First-principles data

* orthorhombic chromium monoboride, (001) surface plane, film 11.6 angstroms in thickness: DFT-PBEsol net magnetic moment μ 0.15 μB per atom
* tetragonal TiCo (space group P4/mmm): DFT-PBEsol net magnetic moment μ 0.32 μB per atom
* CrF2 (space group P21/c), (010) surface, 9.3 Å film: PBE+U net magnetic moment μ 1.33 μB per atom
* orthorhombic CoFe (space group Cmmm), (100) surface plane, film 8.3 angstroms in thickness: WC net magnetic moment μ 2.20 μB per atom
* orthorhombic manganese arsenide (space group Pnma), (001) surface plane, film 11.9 angstroms in thickness: DFT-PBEsol net magnetic moment μ 0.97 μB per atom
* CoNiIn2 (space group P4/mmm): revPBE net magnetic moment μ 0.19 μB per atom
* monoclinic H$_4$FeMnO$_4$ (space group P2/m): rVV10 (remark: not the ground state) net magnetic moment μ 0.90 μB per atom
* Fe2CoNi2 (space group I4/mmm), (110) surface, 5.2 Å film: DFT-PBEsol net magnetic moment μ 1.73 μB per atom
* bcc iron (space group Im-3m), (110) surface plane, film 9.9 angstroms in thickness: DFT-PBE net magnetic moment μ 2.30 μB per atom
* LiCu2F5 (space group Cmcm), (001) surface, 4.9 Å film: DFT-r2SCAN net magnetic moment μ 0.25 μB per atom
* L10 NiFe, (110) surface plane, film 7.0 angstroms in thickness: DFT-PBE net magnetic moment μ 1.69 μB per atom
* rhombohedral NaNdS$_2$ (space group R-3m), (11-20) surface plane, film 4.1 angstroms in thickness: DFT-PBE net magnetic moment μ 0.75 μB per atom
* TiVO4 (space group P21/m): DFT-PBE net magnetic moment μ 0.17 μB per atom
* MgEu (space group Pm-3m), (110) surface, 11.3 Å film: DFT-PBE net magnetic moment μ 3.64 μB per atom
* cubic TaMn$_2$Al (space group Fm-3m), (110) surface plane, film 8.4 angstroms in thickness: DFT (LDA) net magnetic moment μ 0.68 μB per atom
* tetragonal FeCu (space group P4/mmm): vdW-DF-cx net magnetic moment μ 1.29 μB per atom; vs measured: FeCu (alloy, Fm-3m): saturation moment per atom = 1.162 μB (0 K, saturation magnetization)